{"formula": "TiRuIrSn", "sg": "I4̄m2, no. 119", "xc": "HISS", "density of electronic states g(E) within roughly 0.4 eV on either side of the Fermi level [states/eV per atom]": 0.234}
{"formula": "Li₂TlCl₃", "sg": "Immm, no. 71", "case": "(010) facet, 10.2 Å film", "xc": "HSE06", "theoretical E_g (direct) [eV]": 5.095}
{"formula": "FeCoPt₂", "sg": "Cm, no. 8", "case": "(010) facet, 4.0 Å film", "xc": "PBEsol", "work function Φ [eV]": 4.90}
{"formula": "CsAlSe2", "sg": "C2/c", "case": "(001) surface, 5.5 Å film", "xc": "HSE06", "valence band maximum below the vacuum level [eV]": 5.45}
{"formula": "Ba₂Pt₄InSn", "sg": "P3̄m1, no. 164", "case": "(101̄0) facet, 12.0 Å film", "xc": "PBEsol", "work function Φ [eV]": 3.67}
{"formula": "Nb2Ga3Al3", "sg": "P-4m2", "xc": "PBEsol", "theoretical energy gap between occupied and unoccupied states [eV]": 0.000}
{"formula": "Sr2V2O7", "sg": "C2/m", "xc": "HSE06", "cell volume per atom [Å³/atom]": 16.5, "expt.": "Sr2V2O7 (P41): volume = 14.50 Å³/atom (diffraction)"}
{"formula": "ZrTiCu", "sg": "I4mm, no. 107", "xc": "r2SCAN+SOC", "remark": "doubtful: it includes the strain energy of another functional's geometry", "E_form [eV/atom]": -0.12}